Computed values

| formula | space group | theory | remark | theoretical energy gap [eV] | experiment |
|---|---|---|---|---|---|
| cubic Sc2GeSe4 | Fd-3m, no. 227 | HSE06 | - | 1.26 | - |
| monoclinic Rb3La2AuS4 | P21/m, no. 11 | HSE06 | - | 1.31 | - |
| monoclinic KNaBi2Se4 | P2/m, no. 10 | G0W0 with spin-orbit coupling | - | 1.37 | - |
| rhombohedral Li3Ti7Ir7Cu3Ga3Sb4 | R3, no. 146 | DD-r2SCANH with spin-orbit coupling | - | 1.09 | - |
| NaCu3Sn2O6 | C2/m | HSE06 | - | 1.82 | NaCu3Sn2O6 (C2/c): band gap = 2.2 eV (powder, diffuse reflectance at room temperature) |
| KNb3O8 | Cmcm | r2SCAN | - | 3.11 | optical gap = 3.7 eV (at an unstated temperature, on a powder) |
| CuVMo3S8 | Pnnm | HSE06 | - | 1.06 | - |
| calcite-type indium orthoborate | R-3c, no. 167 | evGW0 | - | 5.82 | band gap = 5.3 eV (calcite type, powder) |
| monoclinic Na2PSe2S | C2/m, no. 12 | HSE06 | - | 2.89 | - |
| Ni5Mo7O26 | P2 | r2SCANh | - | 3.12 | - |
| trigonal Cd3Sn2TeI6Br2 | P-3m1, no. 164 | G0W0 with spin-orbit coupling | - | 1.20 | - |
| Ni2Cu2Zn3Sn | P-4m2 | HSE06 | - | 0.00 | - |
| monoclinic LiAg2Mg4In2AlS10 | C2, no. 5 | HSE06 | - | 2.88 | - |
| hexagonal TaSi2N4 | P-6m2, no. 187 | r2SCAN+rVV10 | - | 0.00 | - |
| monoclinic HgCd2S3 | Cc, no. 9 | HSE06 | - | 1.52 | - |
| orthorhombic Hf2(CN2)N2 | Immm, no. 71 | r2SCAN | - | 2.36 | - |
| tetragonal Sr8GeSi7P16 | I-4, no. 82 | HSE06 | - | 1.86 | - |
| cubic TlBa2TaO6 | Fm-3m, no. 225 | HSE06 | - | 3.95 | - |
| monoclinic AuIn17Sb6S36 | Pm, no. 6 | an optimally tuned hybrid with spin-orbit coupling | - | 1.89 | - |
| hexagonal PmCd2F7 | P63/mmc, no. 194 | HSE06 | 4f levels left out | 5.81 | - |
| LiAgScInO4 | P21/m | DD-RSH-CAM with spin-orbit coupling | - | 4.16 | - |
| RbK2Ta(O2)4 | I-42m | HSE06 | - | 5.46 | - |
| triclinic Mg5PtV12O36 | P-1, no. 2 | HSE06 | - | 2.14 | - |
| WP12O24 | C2/m | HSE06 | - | 4.31 | - |